When a two-dimensional structure of Zr2S2SeTe (#6) (2 layers) is calculated with r2SCAN+D3(BJ)-ATM, the conduction band minimum below the vacuum level is 5.1 eV.

We ran PBEsol on a F_i⁰ center in Mg2BVO6 (#146) (40-atom cell) and found that its maximum atomic displacement in the host lattice is 1.708 Å.

We ran PBEsol on Y3Ti5CdSi6 (P31m) and found that its ρ_calc is 4.257 g/cm^3, its mean NN distance is 2.601 Å, its cell parameter a is 7.139 Å, its unit-cell parameter c is 6.955 Å, its average nearest-neighbor distance around Ti (CN = 7) is 2.720 Å and its average nearest-neighbor distance around Cd (CN = 7) is 2.805 Å.

We ran PBEsol on a Vac_Sc⁰ center in ScInAlN3 (#164) (48-atom cell) (remark: doubtful: the moment doesn't fit the electron count, so bands are partly filled on this k-mesh) and found that its cell spin magnetic moment is 1.554 μB and its largest on-site spin moment is 0.253 μB.

When the PdSn4 (001) surface (#68) (9.8 Å film) is calculated with PBE, the electronic DOS in a window of about ±0.2 eV centered on the Fermi energy is 0.642 states/eV per atom.

We ran PBEsol on a Vac_Si⁰ center (site 3 of 3) in Pb3GeSi3C5 (#156) (36-atom cell) (remark: doubtful: the moment doesn't fit the electron count, so bands are partly filled on this k-mesh) and found that its calculated ε(lowest unoccupied) − ε(highest occupied) is 0.000 eV.

When a Ni_Co center in FeCo2Pt (#12) (12.5% Ni) is calculated with LDA, the cell parameter a is 8.323 Å, the b-axis lattice constant is 2.580 Å, the unit-cell parameter c is 4.398 Å, the average distance from the impurity site to the 12 nearest atoms is 2.543 Å and the volume change per atom is -0.031 %.

When Si3GeSn2 (#156) is calculated with PBE (remark: doubtful: it includes the strain energy of another functional's geometry), the heat of formation is 0.1 eV atom⁻¹.

We ran PBE+D3(BJ) on Hg substituting for Ga in GaAlN2 (Pmc21) (1 in 8) and found that its cell spin magnetic moment is 1 μB and its largest on-site spin moment is 0.279 μB.

We ran LDA on ZrPtSi2 (Pmma) and found that its electronic DOS in a window of about ±0.4 eV centered on the Fermi energy is 0.521 states/eV per atom.

When Ga4Se3S (#156) is calculated with PBE+D3(BJ), the calculated widest gap in the density of states around EF is 0.956 eV and the calculated ε(lowest unoccupied) − ε(highest occupied) is 0.956 eV.

When the AuIn4 (100) surface (#12) (9.2 Å film) is calculated with PET-OMat-S (machine-learned potential), the E_surf is 0.3 J m-2.

When the 4H-carborundum (10-10) surface (#186) (5.3 Å film, hydrogen-capped) is calculated with HSE06, the ionization potential (IP) is 5.8 eV.

When the WMo2 (010) surface (#69) (8.9 Å film) is calculated with PBEsol, the electronic DOS in a window of about ±0.2 eV centered on the Fermi energy is 0.907 states/eV per atom.

When Ti5VC6 (#12) is calculated with r2SCAN (remark: doubtful: it includes the strain energy of another functional's geometry), the heat of formation is -1.0 eV atom⁻¹.

We ran PBE+D3(BJ) on HfMoS2Te2 (#156) and found that its cell parameter a is 3.462 Å, its unit-cell parameter c is 12.97 Å, its ρ_calc is 7.324 g/cm^3, its mean NN distance is 2.585 Å and its average nearest-neighbor distance around Hf (CN = 3) is 2.489 Å.

We ran optB88-vdW on a Vac_Re⁰ center in MoReS3Se (#156) (24-atom cell, from the pure elements) (remark: doubtful: it includes the strain energy of another functional's geometry) and found that its formation energy E_f is 0.9 eV.

We ran rVV10 on WS2 (P63/mmc) and found that its calculated min. direct gap is 1.850 eV. When it is measured, the smallest direct gap is 1.97 eV (roughly, as the A exciton's energy, at an unstated temperature, by spectroscopic ellipsometry, on exfoliated multilayer flakes).

When a two-dimensional structure of Zn2NCl (#160) (1 layer) is calculated with PBE+D3(BJ), the heat of formation is -0.3 eV atom⁻¹.

When the WMoGe2Si2 (100) surface (#12) (16.0 Å film) is calculated with optB86b-vdW, the vacuum work function is 4.6 eV.

We ran PBEsol on Rb2Au2I3Cl3 (#1) and found that its me* is 0.15 m_e.

We ran MACE-MPA-0 (machine-learned potential) on a neutral Ag vacancy in LiAg2 (P-3m1) (27-atom cell, Li-rich) and found that its formation energy E_f is 0.7 eV.

We ran HSE06@PBE on the (100) surface of KAuS (Cmcm) (15.7 Å film) and found that its calculated min. direct gap is 2.963 eV.

We ran r2SCAN on the ThCoSi3 (100) surface (#107) (6.2 Å film) and found that its vacuum work function is 3.9 eV.